Calculated properties

With r²SCAN, we obtain for CoBiSe (space group No. 31) (using the CoBiTe cell parameters) (remark: without LO-TO splitting) a highest phonon wavenumber at q = 0 (without LO–TO splitting) of 200 1/cm.
With PBEsol, we obtain for Cd2HgS2Te (space group No. 44) ((010) in-plane biaxial strain of -1.5%) (remark: without LO-TO splitting) a highest phonon wavenumber at q = 0 (without LO–TO splitting) of 281 1/cm.
With HSE06, we obtain for Sc3AlC (space group Cmmm) an E_f of -0.64 eV atom⁻¹.
Calculations on LaOs2B2 (space group No. 70) with PBEsol yield a mean atomic volume of 15.1 A^3/atom.
With MACE-MPA-0+D3(BJ) (machine-learned potential), we obtain for AlSbSiS (space group No. 156) a mean atomic volume of 24.9 A^3/atom.
Calculations on B4 magnesium selenide ((10-10) in-plane biaxial strain of -4.5%) with PBEsol yield a strain energy per atom of 19.68 meV/atom and a mean biaxial stress (tension positive) of -2.615 GPa.
Calculations on Sr3CaO8 (space group P2) with HSE06 yield a highest Γ-point phonon frequency of the simulation cell of 949.4 1/cm and an E_mix (ref. SrO2 and CaO2, both C2/c) of 10.64 meV/atom.
Experimentally, Cd0.6Zn0.4Te (alloy, F-43m) has a band gap of 1.84 eV (film, 4.5 K, exciton photoluminescence plus binding energy). With HSEsol, we obtain for ordered Cd0.6Zn0.4Te (space group No. 160) (uniaxial [11-20] strain of -1.5%) a computed direct gap Eg,dir of 1.549 eV, a strain energy per atom of 1.146 meV/atom and a tension-positive uniaxial stress of -0.778 GPa.